First-principles data

tetragonal Ni2MnGa intermetallic in I4/mmm, tetragonal by DFT (r2SCAN) → volume 12.0 A^3/atom
Eu7O5(OH)4 in R-3m by DFT (PBE) → net spin moment 2.45 μB/atom
orthorhombic ordered Ba0.5Sr0.5Cl2 in Pmc21, orthorhombic by r2SCAN+rVV10 → calculated E_gap 5.52 eV
NO3Cl in P21 by r2SCAN+D4 → theoretical density 1.97 g/cm^3
monoclinic gold chromium oxide Au2CrO6 in C2/c, monoclinic by DFT (PBE) → E_f -0.69 eV/atom
tetragonal FeGe2N4 in I-42d, tetragonal by DFT (r2SCAN) → E_f 0.13 eV/atom
rhombohedral ordered FeBr1.5Cl1.5 in R32, rhombohedral by r2SCAN+U+rVV10 → maximum local moment m_max 3.95 μB, volume magnetization μ_0M 0.00 T, energy advantage of parallel spin alignment over the best alternative arrangement -130.4 meV per magnetic atom
hexagonal yttrium copper phosphide YCuP in P63/mmc, hexagonal by DFT (r2SCAN) → volume 17.5 A^3/atom
tetragonal CuCr2TeSe2Cl in P41, tetragonal by DFT (r2SCAN) → theoretical density 5.39 g/cm^3, energy relative to the most stable decomposition products 51 meV/atom, crystal binding energy relative to isolated atoms 3.51 eV/atom
rhombohedral Ce3O5F2 in R-3m, rhombohedral, nonmagnetic calculation by DFT (r2SCAN) → theoretical density 6.93 g/cm^3, crystal binding energy relative to isolated atoms 6.55 eV/atom
KCdCl3 in R-3m by vdW-DF3-opt2 → net spin moment 0.00 μB/atom
tetragonal Cu2S (copper(I) sulfide) in P4212, tetragonal, nonmagnetic calculation by r2SCAN+rVV10 → volume 16.3 A^3/atom; vs observed: Cu2S (P43212): volume 15.02 Å³/atom (diffraction)
hexagonal potassium lanthanum oxide KLaO2 in P63/mmc, hexagonal by DFT (r2SCAN) → E_f -2.74 eV/atom
orthorhombic zirconium titanium nitride Zr2TiN in Cmcm, orthorhombic by DFT (r2SCAN) → net spin moment 0.00 μB/atom
PtSnI6 in R-3 by r2SCAN+rVV10 → theoretical density 6.17 g/cm^3, energy relative to the most stable decomposition products 83 meV/atom, crystal binding energy relative to isolated atoms 2.53 eV/atom
monoclinic Rb3TiS3Br in P21, monoclinic, nonmagnetic calculation by r2SCAN+rVV10 → E_f -1.63 eV/atom